PET-OMat-S (machine-learned potential) predicts that orthorhombic TaVIr₁₀ (space group Imm2, no. 44) (+2.4% biaxial strain parallel to (001)) has a volume of 15.1 Å³/atom.

PBEsol predicts that cubic silver orthothiophosphate (space group P4̄3m, no. 215) has a bulk modulus of 66 GPa.

r2SCAN predicts that orthorhombic Sc₂GaSb (space group Cmcm, no. 63) (uniaxial strain ε = -3.6% along [001]) has a mean transverse strain of 1.024 %.

HSE06+D3 predicts that SiTe (space group C2) (+0.5% uniaxial strain along [100]) has a volume of 31.1 Å³/atom.

PET-MAD-S 1.6+D3(BJ) (machine-learned potential) gives oxammite (C₂H₁₀N₂O₅) (at p = 2 GPa) a lowest optical phonon at the zone centre (negative if imaginary) of 69.03 cm⁻¹.

PET-OMAD-S (machine-learned potential) predicts that Sc4In2GaN7 (space group I4mm) (+0.8% uniaxial strain along [001]) has a volume of 11.4 Å³/atom.

PBEsol gives orthorhombic BaIrIn₂ (space group Cmcm, no. 63) a volume of 25.0 Å³/atom. In the lab, it shows a volume of 25.71 Å³/atom (diffraction).

LDA predicts that rhombohedral CuIn₂Bi (space group R3m, no. 160) (+1.2% biaxial strain parallel to (0001)) has a calculated band gap of 0.00 eV.

MACE-MPA-0 (machine-learned potential) gives ZnSiPBi (space group Cc) an energy of formation of 0.00 eV/atom.

WC predicts that LaPd6Pb (space group P4/mmm) (remark: doubtful: it includes the strain energy of another functional's geometry) has an energy of formation of -0.52 eV/atom.

LDA gives cubic carbon bisulfide (space group Pa3̄, no. 205) a hole mass (harmonic mean over directions) of 1.211 m_e.

PET-OMAD-S+D3(BJ) (machine-learned potential) predicts that monoclinic SbSeCl (space group Pm, no. 6) has a volume of 26.8 Å³/atom.

PBEsol gives tetragonal K₃TaSe₄ (space group I4̄2m, no. 121) an elastic constant C33 of 18.57 GPa, an elastic constant C44 of 0.80 GPa, a Poisson's ratio (Hill average) of 0.448, a longitudinal speed of sound in a polycrystal of 2.379 km/s, a transverse speed of sound in a polycrystal of 0.729 km/s and an elastic Debye temperature of 71.93 K.

HSE06+D3(BJ) predicts that monoclinic TiPtS₂Se₂ (space group Pm, no. 6) has a calculated smallest direct gap of 0.942 eV.

vdW-DF gives tetragonal carbon dioxide (space group P4₂/mnm, no. 136) a mean electron mass of 1.61 m_e.

MS-B86bl predicts that TaAs2 (space group C2/m) has a volume of 17.8 Å³/atom.

SCAN gives AuGaS2 (space group I-42d) an energy of formation of -0.44 eV/atom.

TASK predicts that tetragonal caesium uranate (space group I4/mmm, no. 139) has a calculated band gap of 2.27 eV.

MACE-MPA-0 (machine-learned potential) gives cubic TlPtF₃ (space group Pm3̄m, no. 221) a volume of 17.2 Å³/atom.

r2SCAN predicts that hexagonal Nb₂RuCu₃ (space group P6₃/mmc, no. 194) has a bulk modulus of 202 GPa.

TM predicts that WAs2 (space group C2/m) has a reflectance at 589 nm of 47.20 %, a refractive index at 589 nm of 4.263, an extinction coefficient at 589 nm of 2.143, a refractive index at 193 nm of 1.817 and an extinction coefficient at 193 nm of 2.989.

r2SCAN predicts that monoclinic Hf₂PdNiSi₄ (space group Pm, no. 6) has a lattice constant a of 6.020 Å, a lattice constant b of 3.033 Å, a lattice constant c of 6.807 Å, a density of 8.476 g/cm³, a mean distance to the nearest neighbour of 2.486 Å and a β of the conventional cell of 90.22 °.

PET-OMAD-S (machine-learned potential) predicts that orthorhombic SnC₆Si (space group Amm2, no. 38) (remark: without LO-TO splitting) has a top optical phonon of 1542 cm-1.

PBEsol gives trigonal CdHg₅S₅Se (space group P3m1, no. 156) a bulk modulus of 58 GPa.

PBEsol gives monoclinic Ba₂Sb₂O₇ (space group C2/m, no. 12) a mean electron mass of 0.55 m_e.

HSEsol predicts that hexagonal Zr₆RuIn₂ (space group P6̄2m, no. 189) has an elastic constant C33 of 175.6 GPa, an elastic constant C44 of 53.59 GPa, a Poisson's ratio (Hill average) of 0.323, a longitudinal speed of sound in a polycrystal of 4.756 km/s, a transverse speed of sound in a polycrystal of 2.432 km/s and an elastic Debye temperature of 292.6 K.

MACE-MPA-0 (machine-learned potential) predicts that cubic NaAgMnH₆ (space group F4̄3m, no. 216) has a volume of 9.6 Å³/atom.

MACE-MPA-0 (machine-learned potential) predicts that rhombohedral Ca₄Pt₄Si₃Ge (space group R3, no. 146) has an energy of formation of -0.95 eV/atom.

PBEsol gives Sr4Ca2SnGeSe8 (space group C2/m) (+3.6% shear strain between [001] and [010]) (remark: doubtful) a hole mass (harmonic mean over directions) of 0.749 m_e.

HSE06 predicts that tetragonal ScPt₂Co (space group P4/mmm, no. 123) has a density of states within about 0.2 eV of the Fermi level of 0.263 states/eV per atom, a spin polarisation near the Fermi level of -50.27 % and a largest spin moment on one atom of 2.204 μB.

mBJ predicts that trigonal CdBAsO₅ (space group P3₁21, no. 152) has a calculated smallest direct gap of 4.271 eV.

TASK gives trigonal PbSnZnSe₃ (space group P3m1, no. 156) a hole mass (harmonic mean over directions) of 0.646 m_e.